{"compound": "ClF", "space_group": "P21/c", "method": "r2SCAN+rVV10", "theoretical density [g/cm3]": 2.47, "formation energy with respect to competing phases [meV atom⁻¹]": 72, "cohesive energy per atom [eV atom⁻¹]": 1.59}
{"compound": "AcBC2N2", "space_group": "P21/m", "method": "DFT (PBEsol)", "volume [Å³/atom]": 13}
{"compound": "trigonal Fe2PdO6", "space_group": "P312", "method": "r2SCAN+U", "maximum local moment m_max [Bohr magnetons]": 3.94, "magnetisation μ_0M [T]": 0.00, "FM stabilisation energy against the most favourable competing order [meV per magnetic atom]": -11}
{"compound": "α-WO3", "space_group": "P4/ncc", "method": "r2SCAN+rVV10", "magnetization M [μ_B/atom]": 0.0}
{"compound": "monoclinic MgBe2TeO6", "space_group": "Pc", "method": "r2SCAN meta-GGA", "ΔE_f [eV atom⁻¹]": -2.2}
{"compound": "TlAlTi2O6", "space_group": "Immm", "method": "r2SCAN+rVV10", "ΔE_f [eV atom⁻¹]": -3.0}
{"compound": "MgSiO2(OH)2", "space_group": "Pm", "method": "r2SCAN+rVV10", "calculated band gap E_g [eV]": 5.9}
{"compound": "monoclinic La2MoN4", "space_group": "P21", "method": "r2SCAN+rVV10", "volume [Å³/atom]": 17}
{"compound": "monoclinic Pa2VO6", "space_group": "C2/c", "method": "r2SCAN meta-GGA", "ΔE_f [eV atom⁻¹]": -3.5}
{"compound": "monoclinic K2Si3Cl14", "space_group": "Pm", "method": "r2SCAN+rVV10", "magnetization M [μ_B/atom]": 0.0}
{"compound": "rhombohedral NbMo6S8", "space_group": "R-3", "method": "r2SCAN meta-GGA", "theoretical density [g/cm3]": 5.91, "cohesive energy per atom [eV atom⁻¹]": 5.01, "total density of states (TDOS) at E_F [per eV per atom]": 0.283}
{"compound": "tetragonal Sc2Ni3CuSi4", "space_group": "P-4m2", "method": "r2SCAN meta-GGA", "volume [Å³/atom]": 14}
{"compound": "ferruccite (NaBF4)", "method": "r2SCAN meta-GGA", "theoretical density [g/cm3]": 2.62, "formation energy with respect to competing phases [meV atom⁻¹]": -196, "cohesive energy per atom [eV atom⁻¹]": 4.98, "experimental value": "density 2.47 g/cm³ (orthorhombic, 293 K)"}
{"compound": "tetragonal NbV4C4", "space_group": "I4/m", "method": "r2SCAN meta-GGA", "shear modulus [GPa]": 135, "E [GPa]": 342}
{"compound": "rhombohedral CsCuF6", "space_group": "R-3m", "method": "r2SCAN meta-GGA", "volume [Å³/atom]": 17}
{"compound": "rhombohedral Sr3MnTe4", "space_group": "R-3m", "method": "r2SCAN+rVV10", "shear modulus [GPa]": 21, "E [GPa]": 55}
{"compound": "triclinic PbYCl5", "space_group": "P-1", "method": "r2SCAN+rVV10", "magnetization M [μ_B/atom]": 0.0}
{"compound": "triclinic SbIBr2Cl8", "space_group": "P-1", "method": "r2SCAN+D4", "theoretical density [g/cm3]": 3.17, "formation energy with respect to competing phases [meV atom⁻¹]": 59}
{"compound": "cubic CrN", "space_group": "Pm-3m", "method": "DFT (PBE)", "ΔE_f [eV atom⁻¹]": -0.2, "experimental value": "CrN (Fm-3m): formation enthalpy -117.15 kJ/mol (single crystal, 298.15 K, equilibrium nitrogen pressures)"}
{"compound": "monoclinic K4Sr3Bi3Se10", "space_group": "C2/m", "method": "r2SCAN+rVV10", "magnetization M [μ_B/atom]": 0.0}
{"compound": "LuOCl", "space_group": "R-3m", "method": "optB86b-vdW", "ΔE_f [eV atom⁻¹]": -3.3, "experimental value": "formation enthalpy -976.9 kJ/mol (powder, average of published experimental values)"}
{"compound": "rhombohedral ZnNi3O4", "space_group": "R-3m", "method": "r2SCAN meta-GGA", "calculated band gap E_g [eV]": 2.4}
{"compound": "AgAlO2", "space_group": "Pna21", "method": "r2SCAN+rVV10", "volume [Å³/atom]": 13, "experimental value": "volume 12.73 Å³/atom (diffraction)"}
{"compound": "monoclinic NaNiFeO4", "space_group": "Pm", "method": "r2SCAN meta-GGA", "theoretical density [g/cm3]": 4.27, "formation energy with respect to competing phases [meV atom⁻¹]": 31, "cohesive energy per atom [eV atom⁻¹]": 4.53, "total density of states (TDOS) at E_F [per eV per atom]": 0.07}